- Ba2ZnAsBi (Ima2), +1.6% uniaxial strain along [100]: GGA-PBE lattice constant a 7.040 Å, lattice parameter b 7.137 Å, lattice parameter c 14.02 Å, D_calc 5.882 g/cm^3, average distance from each atom to its closest neighbor 2.977 Å, shortest Bi–neighbor distance in the first coordination shell 2.916 Å
- Pt1 Si2 Ti1 (No. 31), under biaxial strain of +1.5% in the (001) plane: optB88-vdW theoretical band gap 0.00 eV
- C1b MnNiSb: GGA-PBE minimum optical phonon frequency ω_min at the Γ point (imaginary modes negative) 174.8 1/cm
- Cl2 Ge1 La2 (No. 166): rev-vdW-DF2 elastic stiffness c33 25.15 GPa, elastic stiffness c44 10.57 GPa, Poisson's ratio (Hill) 0.257
- MgCl2 (anhydrous magnesium chloride) (No. 51): LDA atomic volume 21.4 Å³ per atom; vs lab value: MgCl2 (P-3m1): volume 22.68 Å³/atom (diffraction)
- As5 B6 N1 (No. 157): GFN1-xTB (tight binding) hole effective mass (harmonic mean over directions) 0.326 m_e, isotropic shear modulus μ (Hill approximation) 150.9 GPa, Hill Young's modulus EH 354.3 GPa, elastic stiffness c11 405.3 GPa, elastic stiffness c12 85.97 GPa
- Al2 Ge2 La1 Na1 (No. 25): PET-MAD-S 1.6 (machine-learned potential) isotropic shear modulus μ (Hill approximation) 33.71 GPa, Hill Young's modulus EH 83.72 GPa
- rocksalt lithium hydride, -1.5% [110] uniaxial strain: r²SCAN E_strain 0.567 meV atom⁻¹, uniaxial stress (tension positive) -1.531 GPa
- C1 Ti1 W1 (No. 156): PET-OMAD-S (machine-learned potential) minimum optical phonon frequency ω_min at the Γ point (imaginary modes negative) 174.4 1/cm
- Co3PdGeSi3 (Pm): GGA-PBEsol electronic density of states near the Fermi level (within about 0.2 eV) 0.356 states/eV per atom
- O5 Sn1 W1 (No. 38): MACE-MPA-0 (machine-learned potential) (remark: without LO-TO splitting) highest Γ-point phonon frequency 838 1/cm
- Al1 As1 Ga1 N1 (No. 25): r²SCAN atomic volume 16.0 Å³ per atom
- TiW (Cmmm), +2.4% shear strain between [010] and [100]: GGA-PBE electronic density of states near the Fermi level (within about 0.2 eV) 1.409 states/eV per atom, mean magnitude of the group velocity on the Fermi surface 3.976 10⁵ m/s, E_strain 2.311 meV atom⁻¹, τ 1.849 GPa
- O2 Pb1 Zn1 (No. 99): r2SCAN+rVV10 atomic volume 16.1 Å³ per atom
- cubic strontium tin oxide (No. 221), -2% [001] uniaxial strain: GW (G0W0 from PBE) theoretical band gap 2.62 eV; vs lab value: unstrained SrSnO3 (orthorhombic perovskite, Pnma): band gap 4.27 eV (indirect)
- B6AlSb7 (R3): BLYP theoretical smallest direct gap 1.887 eV